BaAsO3 [R3m] / LDA (remark: doubtful: it includes the strain energy of another functional's geometry) / energy of formation: -2.19 eV/atom
D019 Fe3Ga, -0.8% biaxial strain parallel to (10-10) / HSE06 (remark: doubtful) / energy relative to the unstrained cell: 1.209 meV/atom / mean in-plane stress, positive in tension: -2.002 GPa
As2Pt [Pa-3] / LDA / energy of formation: -0.55 eV/atom; vs experiment: formation enthalpy = -176 kJ/mol, or -0.607 eV per atom (give or take 0.051, at 298 K, from decomposition pressures by torsion effusion)
NbV4W [F-43m] / r²SCAN / lowest optical phonon at the zone centre (negative if imaginary): 165.1 cm⁻¹
Cu2Ga2SeS3 [C2] / r²SCAN / hole mass (harmonic mean over directions): 0.394 m_e / highest zone-centre vibration of the computed cell: 349.9 cm⁻¹ / energy of mixing from CuGaSe2 and CuGaS2 in the I-42d structure: 5.058 meV/atom
CsTe2V [C2/c] / r²SCAN (remark: without LO-TO splitting) / top optical phonon: 281 cm-1
Cd3Hg3Se2Te4 [Cm] / r²SCAN / lattice constant a: 16.82 Å / lattice constant b: 4.548 Å / lattice constant c: 10.81 Å / density: 6.705 g/cm³ / mean distance to the nearest neighbour: 2.741 Å / β of the conventional cell: 105.7 °
Mg2O3Zn [P-6m2], +1% biaxial strain parallel to (0001) / GW (G0W0@r²SCAN) / theoretical band gap: 3.98 eV
As5Ga2In3 [Imm2] / HSE06 / theoretical band gap: 0.58 eV
Ge3S2Se3Te [P3m1] / rVV10 (remark: without LO-TO splitting) / top optical phonon: 325 cm-1
GaLaSi [Pmmm] / PBEsol / density of states within about 0.2 eV of the Fermi level: 0.286 states/eV per atom / Drude plasma energy (mean over directions): 2.841 eV / resistivity times mean free path, ρλ (mean over directions): 33.45 10⁻¹⁶ Ω m²
CdCu2SeSnTe3 [Cm], ε_[010] = +3%, uniaxial / r²SCAN / lattice constant a: 8.703 Å / lattice constant b: 8.972 Å / lattice constant c: 7.353 Å / density: 5.854 g/cm³ / mean distance to the nearest neighbour: 2.558 Å / shortest distance from Se to its first shell of neighbours: 2.456 Å
3R-MoSe2 [R3m], ε_[11-20] = +0.75%, uniaxial / PBEsol+DMFT / largest lasting moment of a d shell in the paramagnet: 0.036 μB / largest instantaneous moment of a d shell: 1.758 μB
Al3GaN2P2 [Pm] / LDA / hole mass (harmonic mean over directions): 0.414 m_e
NiPdSi4 [R-3m] / r²SCAN / density: 5.288 g/cm³ / mean distance to the nearest neighbour: 2.366 Å / lattice constant a: 3.936 Å / lattice constant c: 19.48 Å / mean distance from the Pd site to its 8 nearest neighbours: 2.468 Å
Al2InTi3 [P4/mmm] / HISS / density of states within about 0.2 eV of the Fermi level: 0.445 states/eV per atom
CuHfIr2 [P4/mmm] / r²SCAN+SOC / density of states within about 0.2 eV of the Fermi level: 0.808 states/eV per atom
F6NiZr [Fm-3m], +1.5% biaxial strain parallel to (001) / PBEsol / volume: 16.2 Å³/atom
Co2Gd2Mn [Immm] / r²SCAN (remark: not the ground state; without LO-TO splitting) / top optical phonon: 200 cm-1
SiSn2 [P-3m1] / LDA / volume: 28.6 Å³/atom
AlCuPt2 [P4/mmm] / r²SCAN / density of states within about 0.2 eV of the Fermi level: 0.183 states/eV per atom / mean Fermi velocity: 6.298 10⁵ m/s / shear modulus (Hill average): 91.86 GPa / Young's modulus (Hill average): 241.9 GPa / elastic constant C11: 330.7 GPa / elastic constant C12: 152.1 GPa
ScAg3As2O8 [C2/m], +3% uniaxial strain along [010] / r²SCAN (remark: without LO-TO splitting) / top optical phonon: 847 cm-1
Ca2In3Zn [Cm] / BEEF-vdW (remark: doubtful: it includes the strain energy of another functional's geometry) / energy of formation: -0.34 eV/atom
AgAuNi8 [P2/m] / BEEF-vdW / net moment: 0.49 μB/atom
Mg3Co2Cu [Cmmm] / HSE06 / bulk modulus: 93 GPa
Mo2PtTi [Ama2] / PET-MAD-S 1.6 (machine-learned potential) / lowest optical phonon at the zone centre (negative if imaginary): 78.30 cm⁻¹
Mg3O4Zn [Pmm2] / rigid-ion Morse (force field) / volume: 11.2 Å³/atom
ZrTi2O6 [Cm], at 5 GPa / DD-RSH-CAM / theoretical band gap: 5.98 eV
BeCdHgTe3 [P3m1] / PBEsol / bulk modulus: 45 GPa
GaRuZn [Pmmm] / HSE06 / energy of formation: -0.28 eV/atom
Sc4P3N [Pm-3m] / r²SCAN / energy of formation: -1.55 eV/atom
Al3InP3Sb [R3m] / PBEsol (remark: without LO-TO splitting) / top optical phonon: 435 cm-1